DFT results

r2SCAN predicts that Ho$_2$CN$_2$O$_2$ (P$\bar{3}$m1, trigonal) (pressurized to 10 GPa) has a net moment of 1.14 μB per atom.
LDA gives beta-Cu$_2$As$_2$O$_7$ (ε_[001] = -0.8%, uniaxial) (remark: doubtful: the run may have ended in a false, metastable or unconverged electronic or spin state) a net moment of 0.00 μB per atom.
r2SCAN gives V$_2$ReAl (P4$_2$/mmc, tetragonal) a volume of 13.8 Å³ per atom.
LAK gives InAl$_5$SbAs$_5$ (P3m1, trigonal) a median energy of the optical transitions of 4.649 eV.
PBEsol gives Ag8CuSn3 (P3m1) (remark: without LO-TO splitting) a top optical phonon of 210 cm⁻¹.
HSE06 predicts that LaNbO$_4$ (I4$_1$/amd, tetragonal) has a theoretical band gap of 5.74 eV. Measurements on LaNbO4 (C2/c) find an optical gap of 4.35 eV (from a fit that allows for excitons, at an unstated temperature, by diffuse reflectance, on a powder).
optB88-vdW predicts that Al2InAs3 (Cmc21) (+1.5% uniaxial strain along [001]) has a theoretical band gap of 0.98 eV.
PBEsol gives LuPtC$_2$ (P4/nmm, tetragonal) a volume of 12.6 Å³ per atom.